{"compound": "lautite (CuAsS)", "system": "point defect Se_S, site fraction 1/8", "method": "PBE", "substitution energy [eV]": 0.2}
{"compound": "orthorhombic Y2Sc3N5", "space_group": "Immm", "method": "MACE-MPA-0 (machine-learned potential)", "Hill shear modulus [GPa]": 143.0, "Hill-averaged Young's modulus [GPa]": 341.9}
{"compound": "trigonal WSi3C4", "space_group": "P3m1", "method": "PET-MAD-S 1.6 (machine-learned potential)", "single-crystal elastic constant C44 [GPa]": 58.30, "Poisson's ratio (Voigt–Reuss–Hill average)": 0.296}
{"compound": "L12 Ni3Fe", "space_group": "Pm-3m", "system": "(111) surface, 4.0 Å film", "method": "LDA", "density of states within about 0.2 eV of the Fermi energy [states/eV per atom]": 1.155, "largest single-site spin moment (m_max) [μB]": 2.775}
{"compound": "Al3PAs2", "space_group": "P3m1", "system": "neutral P vacancy, under +1.2% of biaxial strain in the (0001) plane ({111} on the underlying cubic axes), 24-atom cell", "method": "HSEsol", "remark": "doubtful", "theoretical largest gap near EF [eV]": 0.586, "total magnetic moment per cell [μB]": 0.500, "largest single-site spin moment (m_max) [μB]": 0.035}
{"compound": "chalcopyrite AgAlSe2", "system": "(110) surface, 4.3-Å-thick slab", "method": "PBE", "average nearest-neighbor distance ⟨dNN⟩ [Å]": 2.410, "z_max − z_min of the slab's atomic positions [Å]": 3.368, "minimum atomic pair distance r_min [Å]": 2.363}
{"compound": "HfGeSi4N8", "space_group": "Pm", "method": "GFN1-xTB (tight binding)", "average volume per atom [Å3/atom]": 12}
{"compound": "monoclinic Ge5Si11", "space_group": "Pm", "system": "point defect V_Ge⁰ (site 2 of 5), 32-atom supercell", "method": "PBE", "mean outward relaxation of the nearest neighbours around the defect [Å]": -0.113, "largest atomic shift in the host crystal [Å]": 0.318}
{"compound": "TaNbC", "space_group": "P3m1", "system": "(11-20) surface, 4.7 Å film", "method": "PBE", "average nearest-neighbor distance ⟨dNN⟩ [Å]": 2.105, "z_max − z_min of the slab's atomic positions [Å]": 3.001, "minimum atomic pair distance r_min [Å]": 2.070}
{"compound": "zincblende HgTe", "system": "(110) surface, 7.0-Å-thick slab", "method": "SevenNet-l3i5 (machine-learned potential)", "surface formation energy [J/m2]": 0.1}
{"compound": "rhombohedral CrSiTe3", "space_group": "R-3", "system": "point defect Fe_Si, site fraction 1/6", "method": "rev-vdW-DF2", "a [Å]": 6.871, "c-axis lattice parameter [Å]": 19.21, "⟨dNN⟩ (dopant site, 4-fold coordination) [Å]": 2.511, "change in cell volume per atom [%]": -4.254}
{"compound": "trigonal S", "space_group": "P3221", "method": "PBE+D3(BJ)", "average volume per atom [Å3/atom]": 24, "observed": "S (Fddd): volume = 25.32 Å³/atom (diffraction)"}
{"compound": "L10 IrV", "space_group": "P4/mmm", "system": "(110) surface, 11.5 Å film", "method": "PBEsol", "average nearest-neighbor distance ⟨dNN⟩ [Å]": 2.598, "z_max − z_min of the slab's atomic positions [Å]": 9.501, "minimum atomic pair distance r_min [Å]": 2.544}
{"compound": "orthorhombic FeNiB2", "space_group": "Pmn21", "system": "(100) surface, 4.6-Å-thick slab", "method": "RPBE", "remark": "doubtful: it includes the strain energy of another functional's geometry", "surface formation energy [J/m2]": 2.7}
{"compound": "triclinic Pd2AsP3", "space_group": "P1", "method": "HSE06", "remark": "doubtful: it includes the strain energy of another functional's geometry", "mixing enthalpy with respect to C2/c PdAs2 and C2/c PdP2 [meV per atom]": 17.88}
{"compound": "monoclinic In2O3", "space_group": "C2/m", "system": "(100) surface, 11.6-Å-thick slab", "method": "PW91", "IP [eV]": 6.4, "observed": "In2O3 (Ia-3): ionisation energy = 8.15 eV"}